Computed values

compound & space group & system & theory & remark & result & observed \\
\hline
tetragonal ordered AsOBr$_{0.5}$I$_{0.5}$ & P4mm & - & LDA & doubtful: the gap is so narrow that the bands may be inverted & directionally averaged hole effective mass (harmonic mean) 0.438 m_e & - \\
tetragonal Ca$_{2}$Ni$_{6}$P$_{5}$ & I4/mmm & uniaxial [001] strain of -3% & GGA-PBEsol & - & V/N 13.1 Å³/atom & - \\
trigonal TaW$_{5}$CN$_{5}$ & P3m1 & - & GGA-PBEsol & - & density of states within about 0.4 eV of the Fermi energy 0.443 states/eV per atom & - \\
Dion–Jacobson layered perovskite CsLaNb$_{2}$O$_{7}$ & - & - & RPBE & - & calculated E$_{gap}$ 1.68 eV & - \\
tetragonal Ta$_{2}$Be & I4/mcm & - & LAK & - & density of states within about 0.2 eV of the Fermi energy 0.530 states/eV per atom & - \\
monoclinic Ti$_{3}$NiSi$_{4}$ & Pm & uniaxial [010] strain of +1.5% & r²SCAN & - & V/N 14.0 Å³/atom & - \\
InSbTe$_{2}$Se & - & ultrathin sheet & GGA-PBEsol & doubtful & valence band maximum below the vacuum level 5.35 eV & - \\
rhombohedral ordered In$_{0.5}$Al$_{0.5}$BP$_{2}$ & R3m & - & PET-MAD-S 1.6 (machine-learned potential) & - & G$_{H}$ 54.09 GPa; isotropic Young's modulus in the Voigt–Reuss–Hill (VRH) scheme 136.9 GPa; C11 160.4 GPa; C12 42.69 GPa; C13 61.67 GPa; C33 251.6 GPa & - \\
tetragonal ordered Mg$_{0.125}$Cd$_{0.125}$Zn$_{0.75}$S & P$\bar{4}$2m & - & PBE+D3(BJ) & - & lowest Γ-point phonon frequency excluding acoustic modes (imaginary reported as negative) 63.27 cm^-1 & - \\
orthorhombic Hg$_{2}$MgSTe$_{2}$ & Imm2 & uniaxial [100] strain of +1% & GGA-PBEsol & - & maximum first-shell bond length around mercury 2.811 angstrom; mean lateral strain ε$_{lat}$ -0.421 % & - \\
wurtzite CdS & P6$_{3}$mc & - & GW (G0W0 from PBEsol) & - & calculated E$_{gap}$ 1.94 eV & band gap 2.42 eV (bulk) \\
orthorhombic MoZrV$_{2}$Si$_{4}$ & Pmm2 & - & r²SCAN & - & density of states within about 0.2 eV of the Fermi energy 0.566 states/eV per atom & - \\
trigonal Ba$_{2}$SrTi$_{3}$O$_{9}$ & P3m1 & uniaxial [1$\bar{1}$00] strain of +2% & rigid-ion Morse (force field) & doubtful & V/N 12.7 Å³/atom & - \\
2H-SnS2 & P-3m1 & +1.6% biaxial strain in the (0001) plane, other dimensions held & PBE+D3(BJ) & without LO-TO splitting & highest optical phonon frequency at Γ 324 cm^-1 & unstrained SnS2 (P-3m1): highest zone-centre phonon 339 cm⁻¹ (single crystal, room-temperature far-infrared reflectivity) \\
SrMn2As2 & P-3m1 & on the lattice of SrMn2P2 & rev-vdW-DF2 & - & density of states within about 0.2 eV of the Fermi energy 0.679 states/eV per atom; spin polarization around the Fermi energy 25.33 %; highest spin moment of any atom 1.912 μ_B & unstrained SrMn2As2 (trigonal CaAl2Si2-type, P-3m1): ordered moment 3.6 μB (for Mn, neutron diffraction) \\
BeZnSeTe & Pmm2 & +1.2% biaxial strain in the (100) plane & GW (G0W0 from PBE) & - & calculated E$_{gap}$ 2.20 eV & - \\
wurtzite GaP & P63mc & -1.5% biaxial strain in the (0001) plane & PBE+D4 & - & V/N 19.5 Å³/atom & unstrained GaP (F-43m): volume 20.24 Å³/atom (diffraction) \\
Ni4SiGe3 & Pm & - & revPBE & doubtful: it includes the strain energy of another functional's geometry & ΔH$_{f}$ -0.31 eV/atom & - \\
In3Cu5O4 & Pm & at 8 GPa & GGA-PBEsol & - & V/N 13.3 Å³/atom & - \\
orthorhombic Li$_{2}$PtP$_{2}$O$_{7}$ & Imma & - & GGA-PBE & - & electron band mass 3.06 m_e & - \\
rhombohedral BNbC$_{2}$ & R3m & - & MACE-MPA-0 (machine-learned potential) & doubtful: it relaxed to a cell whose proportions differ from the given one's by over 8%; without LO-TO splitting & highest optical phonon frequency at Γ 730 cm^-1 & - \\
W$_{2}$MoS$_{3}$Se$_{3}$ & - & ultrathin sheet, +2% in-plane biaxial strain & GLLB-SC & - & directionally averaged hole effective mass (harmonic mean) 1.813 m_e & - \\
rhombohedral Na$_{2}$HCl & R$\bar{3}$m & -1% (10$\bar{1}$0) biaxial strain & GGA-PBE & - & strain energy per atom 0.562 meV per atom; average in-plane stress (σ$_{xx}$ + σ$_{yy}$)/2 (tensile > 0) -0.413 GPa & - \\
Ge3Si3N8 & P-6 & +0.75% biaxial strain in the (0001) plane & GGA-PBE & - & V/N 11.7 Å³/atom & - \\